Computed values

Compound, Space group, System, measured, Theory, Atomic volume [A^3/atom]
hexagonal B2NAs, P-6m2, -, -, rev-vdW-DF2, 13.5
orthorhombic AlTaO2Se2, Cmmm, -, -, DFT-PBEsol, 15.3
tetragonal TiNbS4, P-4m2, -, -, MACE-MPA-0 (machine-learned potential), 18.3
monoclinic InAlAsBi, Pm, -, -, DFT-PBE, 31.1
monoclinic Hf2Ti5N7, C2/m, "C2/m chemical order, 48% hetero-pairs", -, DFT-PBEsol, 10.0
trigonal WNbAl10, P312, -, -, DFT-PBE, 15.9
rhombohedral ordered AlAs0.5Sb0.5, R3m, under biaxial strain of -0.75% in the (0001) plane, -, MACE-MPA-0 (machine-learned potential), 26.1
Sr2TeO5, C2/c, -, -, DFT-PBEsol, 14.2
orthorhombic Fe3C, Pnma, -, "volume 9.66 Å³/atom (60 K, diffraction)", DFT-PBEsol, 9.1
tetragonal ordered InP0.5Sb0.5, P-4m2, -, -, PET-MAD-S 1.6 (machine-learned potential), 30.1
Ag2TaNbO6, R3, -1% biaxial strain in the (0001) plane, -, DFT-PBEsol, 11.9
cubic RbTaO3, Pm-3m, -, RbTaO3 (C2/m): volume 16.53 Å³/atom (diffraction), DFT-PBE, 13.5
monoclinic IrPt2PdSi4, Pm, -1.5% uniaxial strain parallel to [001], -, MACE-MPA-0 (machine-learned potential), 14.9
Sn2C5Si, P3m1, -, -, PET-MAD-S 1.6 (machine-learned potential), 12.3
bcc Mo, -, -, volume 15.58 Å³/atom (diffraction), DFT-PBEsol, 15.4
hexagonal WP, P6_3/mmc, -, WP (Pnma): volume 14.39 Å³/atom (diffraction), MACE-MPA-0 (machine-learned potential), 14.2
W3MoS3Se5, Cm, +0.8% biaxial strain in the (100) plane, -, PET-OMAD-S+D3(BJ) (machine-learned potential), 18.1
B2 AlCo, Pm-3m, -, -, SCAN, 11.1
W5Si3, I4/mcm, +1% uniaxial strain along [001], -, DFT-PBEsol, 14.3
orthorhombic CsAlSeTe, Fmmm, -1.5% uniaxial strain parallel to [010], -, PET-MAD-S 1.6 (machine-learned potential), 34.3
cubic NaH, Fm-3m, under biaxial strain of +2% in the (001) plane, unstrained NaH (Fm-3m): volume 14.53 Å³/atom (diffraction), DFT (r2SCAN), 14.2
tetragonal CoNiGeSi, P4mm, under biaxial strain of -1.5% in the (100) plane, -, PET-OMat-S (machine-learned potential), 12.2
Nb4AlC3 MAX phase, -, -1.5% uniaxial strain parallel to [1-100], -, DFT-PBEsol, 12.6
GeSc2Se2Te2, R-3m, at 3 GPa, -, DFT (LDA), 24.7